r2SCAN+rVV10 gives PrHfAs [P4/nmm] (remark: 4f moments left out; the magnetic order is undecided) a magnetic moment per atom of 0.1 μB/atom.

r2SCAN gives cubic EuPt₂ [Fd3̄m, No. 227] a magnetic moment per atom of 2.3 μB/atom. Experiment gives it a net moment of 2.33 μB/atom (by magnetisation measurements, on a single crystal).

PBE predicts that IrBe2 [I4/mmm] has a magnetic moment per atom of 0.0 μB/atom.

PBEsol predicts that triclinic Bi₂GeTeO₈ [P1̄, No. 2] has a magnetic moment per atom of 0.0 μB/atom.

r2SCAN gives monoclinic FePS [P2₁/c, No. 14] a magnetic moment per atom of 0.0 μB/atom.

r2SCAN gives trigonal Rb₂IrN₂ [P3̄m1, No. 164] a magnetic moment per atom of 0.0 μB/atom.

HSE06 gives tetragonal Sr₃Sc₂O₅Cl₂ [I4/mmm, No. 139] a magnetic moment per atom of 0.0 μB/atom.

PBE gives rhombohedral Lu₃O₄Cl [R3̄m, No. 166] a magnetic moment per atom of 0.0 μB/atom.

r2SCAN gives trigonal Ti₉N [P3̄1m, No. 162] a magnetic moment per atom of 0.0 μB/atom.

r2SCAN+rVV10 predicts that tetragonal SrCrF₄ [I4/mcm, No. 140] (remark: the magnetic order is undecided) has a magnetic moment per atom of 0.7 μB/atom.

r2SCAN+D4 gives ZnMoO4 [P3121] a magnetic moment per atom of 0.0 μB/atom.

r2SCAN gives LuZrH3 [R-3m] a magnetic moment per atom of 0.0 μB/atom.